DFT results

A sheet of MnReS4 [P-1] (1 layer) was studied in PBE+D3(BJ), where its E_f equals -0.6 eV/atom.
Within PBE, a sheet of Hf3ZrSe8 (remark: doubtful) is found to have an effective mass of electrons of 0.35 mₑ.
Within PBE+D3(BJ), an ultrathin sheet of HfTaSn₂S₈ [P2/m, No. 10] (thickness 1 layer) is found to have a cleaving energy of 0.4 J/m^2.
Within PBE+D3(BJ), the (001) facet of zinc tin trioxide [C2/m, No. 12] (17.7 Å thick layer) is found to have an electron affinity (EA) of 6.1 eV.
Within WC, a (001) film of NiSi (about 8 Å thick) is found to have a workfunction of 4.6 eV.
Within PBEsol, the (112̄0) facet of WC-type niobium(III) nitride [P6̄m2, No. 187] (10.3 Å thick layer) is found to have a mean distance to the closest neighbouring atom of 2.152 angstrom, a film thickness measured between the outermost atomic centers of 8.614 angstrom and a minimum nearest-neighbour distance of 2.045 angstrom.
CuAu-I AlGaAs₂ was studied in WC, where its calculated energy band gap equals 0.7 eV.
Within r2SCAN, a thin (101̄1)-oriented layer of titanium(II) oxide (~7 Å thick) is found to have a workfunction of 3.5 eV.
Within EAM (force field), FeCoPtNi [R3m, No. 160] is found to have an atomic volume of 12 Å³/atom.
Within LDA, an ultrathin sheet of HfSSe [C2/m, No. 12] (thickness 1 layer) is found to have a directional harmonic mean hole mass ⟨1/mh*⟩⁻¹ of 0.179 mₑ.
The (101̄0) facet of cinnabar mercury(II) telluride (17.8 Å thick layer) was studied in HSE06@PBE, where its ionisation energy equals 5.4 eV. Experiment gives HgTe (F-43m) an ionisation energy of 5.5 eV (photoelectric threshold).
Within r2SCAN, the (100) facet of rutile (titanium(IV) oxide) (4.6 Å thick layer) is found to have a calculated energy band gap of 3.6 eV. In experiments on bulk TiO2 (rutile, P42/mnm), the band gap is 3.0 eV.
Within r2SCAN, the (100) facet of Cs₂PdI₆ [I4/mmm, No. 139] (8.9 Å thick layer) is found to have a calculated energy band gap of 1.1 eV.
The (100) facet of YScN₂ [P4/nmm, No. 129] (10.1 Å thick layer) was studied in r2SCAN, where its ionisation energy equals 3.1 eV.
A neutral Pd-on-Se antisite defect (next to 2 Pd and 1 Pt) in PtPdSe₄ [P2/m, No. 10] (supercell size: 24 atoms) was studied in r2SCAN, where its DOS within ~0.4 eV of EF equals 0.315 states/eV per atom.
Within LDA, Bi replacing Te (6-fold site) in a sheet of diantimony tritelluride (biaxial strain ε∥ = -0.5%, Bi doping level 8.33%) is found to have a calculated largest Eg near the Fermi energy of 0.523 eV and a calculated energy of the lowest unoccupied state relative to the highest occupied state of 0.000 eV.
Within PET-OMAD-S (machine-learned potential), the (112̄0) facet of HgZn₄Se₃Te₂ [R3m, No. 160] (8.3 Å thick layer) is found to have a specific surface energy of 0.2 J/m^2.
Within HSEsol, a neutral Ge vacancy in Ge3Si3N8 [P-6] (28-atom cell) (remark: doubtful) is found to have a calculated largest Eg near the Fermi energy of 2.100 eV and a M_tot per cell of 4 Bohr magnetons.
Within PBEsol, Pd₂Pt₄Ge₃ [Amm2, No. 38] is found to have a DOS within ~0.4 eV of EF of 0.225 states/eV per atom.
Within PBEsol, Ti2InC [P63/mmc] is found to have a DOS within ~0.4 eV of EF of 0.365 states/eV per atom.
Zn4S3Se [P3m1] was studied in Stillinger-Weber (force field), where its atomic volume equals 21 Å³/atom.
A neutral Hf-site vacancy (site 1 of 2) in Hf₃ZrO₈ [Amm2, No. 38] (24-atom simulation cell, with respect to the elemental phases) was studied in r2SCAN (remark: doubtful: it includes the strain energy of another functional's geometry), where its formation energy equals 17.0 eV.
Within PBE, SnSi₃Ge₄ [P4̄3m, No. 215] is found to have a theoretical density of 4.314 g/cm³, a mean distance to the closest neighbouring atom of 2.472 angstrom, a lattice parameter a of 5.748 angstrom, a mean interatomic distance between silicon and its 4 nearest neighbouring atoms of 2.453 angstrom and a mean interatomic distance between tin and its 4 nearest neighbouring atoms of 2.604 angstrom.
CdZn3Se2Te2 [Cmm2] was studied in PBE+D3(BJ) (remark: doubtful: it includes the strain energy of another functional's geometry), where its E_f equals -0.5 eV/atom.
The (112̄0) facet of BeCdSSe [R3m, No. 160] (7.7 Å thick layer) was studied in PBE, where its ionisation energy equals 6.0 eV.
antiferrodistortive strontium titanium trioxide was studied in PBE, where its atomic volume equals 12 Å³/atom. Experimentally, it has a volume of 11.84 Å³/atom (diffraction).
ScGaN₂ [Pmmn, No. 59] was studied in PBE, where its calculated energy band gap equals 1.5 eV.
Within PET-OMat-S (machine-learned potential), the (010) facet of IrBi₂ [P2₁/c, No. 14] (3.4 Å thick layer) is found to have a specific surface energy of 0.6 J/m^2.
The (010) facet of PtCuSn₂ [Pnnm, No. 58] (7.0 Å thick layer) was studied in PET-OMat-S (machine-learned potential), where its specific surface energy equals 0.8 J/m^2.
Within LDA, the (112̄0) facet of BeGeAs₂ [R3m, No. 160] (7.6 Å thick layer) is found to have a mean distance to the closest neighbouring atom of 2.246 angstrom, a film thickness measured between the outermost atomic centers of 6.165 angstrom and a minimum nearest-neighbour distance of 2.153 angstrom.
Within r2SCAN, a neutral Al-on-Ga antisite defect in GaAlP₂ [P4̄m2, No. 115] (32-atom simulation cell, with respect to the elemental phases) (remark: doubtful: it includes the strain energy of another functional's geometry) is found to have a formation energy of -0.5 eV.
Within PBE, the (110) facet of NaCl-type indium(II) telluride (11.1 Å thick layer) is found to have a mean distance to the closest neighbouring atom of 3.071 angstrom, a film thickness measured between the outermost atomic centers of 8.928 angstrom and a minimum nearest-neighbour distance of 3.053 angstrom.